{"compound": "PdPtNi2Ge2", "space_group": "P4mm, tetragonal", "system": "gallium incorporated on the germanium sublattice (next to 4 Ni, 1 Pd and 4 Pt), substitution level 1/8", "method": "HSE06 hybrid DFT", "ΔE_sub [eV]": -0.37}
{"compound": "CaLaNi4Ge2(11-20) surface", "space_group": "P-6m2, hexagonal", "system": "8.1 Å thin film", "method": "r2SCAN meta-GGA", "theoretical band gap Eg [eV]": 0.00}
{"compound": "Si3C4", "space_group": "Imm2, orthorhombic", "system": "boron incorporated on the carbon sublattice (site 6 of 8), dopant: B, 6.25%", "method": "HSE06 hybrid DFT", "density of states N(E) averaged over approximately EF ± 0.4 eV [states/eV per atom]": 0.026}
{"compound": "SrMnSb2", "space_group": "P4/nmm, tetragonal", "method": "r2SCAN meta-GGA", "remark": "not the ground state", "density of states N(E) averaged over approximately EF ± 0.2 eV [states/eV per atom]": 0.573, "DOS spin polarization near EF [%]": -13.04, "maximum site-projected spin moment [μB]": 3.872, "lab value": "SrMnSb2 (orthorhombic Pnma): ordered moment = 4 μB (single crystal, for Mn, 80 K, single-crystal neutron diffraction)"}